{"formula": "Zr2InN MAX phase", "case": "-0.75% biaxial strain in the (0001) plane", "xc": "WC", "calculated band gap [eV]": 0.00}
{"formula": "Hf3In2Al", "sg": "P4/mmm, tetragonal", "xc": "rev-vdW-DF2", "calculated band gap [eV]": 0.00}
{"formula": "Zn2Si2SbAs3", "sg": "C2, monoclinic", "xc": "HSE06", "calculated band gap [eV]": 1.39}
{"formula": "BaCa3S4", "sg": "P4/mmm, tetragonal", "xc": "PBEsol", "calculated band gap [eV]": 1.93}
{"formula": "LiNbO3-type ZnTiO3", "case": "-1.5% uniaxial strain along [0001]", "xc": "mTASK", "calculated band gap [eV]": 3.91, "observed": "unstrained ZnTiO3 (R-3): band gap 3.1 eV"}
{"formula": "anti-ReO3 Cu3N", "case": "+3% uniaxial strain along [111], other dimensions held", "xc": "AM05", "remark": "doubtful: the gap is so narrow that the bands may be crossed or inverted", "calculated band gap [eV]": 0.13, "observed": "unstrained Cu3N (anti-ReO3, Pm-3m): optical gap 1.92 eV (UV-vis absorption)"}
{"formula": "TaNbSi3C5", "sg": "P3m1, trigonal", "case": "at 6 GPa", "xc": "PBEsol+DMFT", "calculated band gap [eV]": 0.00}
{"formula": "Al8N5P3", "sg": "P3m1", "xc": "HSE06", "calculated band gap [eV]": 0.00}
{"formula": "wurtzite-derived Mg2PN3", "case": "+1% biaxial strain in the (100) plane", "xc": "HSE06", "calculated band gap [eV]": 4.97, "observed": "unstrained Mg2PN3 (Cmc21): optical gap 5.0 eV (at an unstated temperature, by diffuse reflectance spectroscopy)"}
{"formula": "Zr2V2CN3", "sg": "Cmmm, orthorhombic", "xc": "HSE06", "calculated band gap [eV]": 0.00}
{"formula": "Cs2TaOCl5", "sg": "I4mm, tetragonal", "xc": "LDA", "calculated band gap [eV]": 2.57}
{"formula": "Mg2AuGa3", "sg": "Pmm2, orthorhombic", "xc": "rMS-RPBEl", "calculated band gap [eV]": 0.00}